Calculated properties

crystal	symmetry	system	experiment	theory	remark	result
tetragonal YCo2NiB	P4/mmm	-	-	r2SCAN	-	density of states within about 0.2 eV of the Fermi level 0.157 states/eV per atom
trigonal Ir2Ni	P-3m1	[11-20] axis strained uniaxially by -2%	-	PBEsol	-	volume 12.9 Å³/atom
monoclinic K2Cd2OSe2	C2/m	+3% (010) biaxial strain, out-of-plane dimension fixed	-	MS-PBEl	-	calculated band gap 1.55 eV
cubic Zn4SnSiO8	F-43m	-	-	r2SCAN	-	volume 10.6 Å³/atom
monoclinic VH4O2BrCl	Cm	-	-	HSE06	not the ground state	hole mass (harmonic mean over directions) 3.078 m_e; highest zone-centre vibration of the computed cell 3717 cm⁻¹; largest spin moment on one atom 2.433 μB
tetragonal Fr2MoOCl5	I4mm	-	-	HLE17	doubtful	mean electron mass 7.12 m_e
D022 TaPd3	-	[100] axis strained uniaxially by +1.2%	unstrained TaPd3 (I4/mmm): volume = 15.01 Å³/atom (diffraction)	r2SCAN	-	volume 15.2 Å³/atom
Nb4Rh4Ga2BiSb	I-4	-	-	HSE06	-	lattice constant a 6.069 Å; lattice constant c 12.11 Å; density 9.330 g/cm³; mean distance to the nearest neighbour 2.570 Å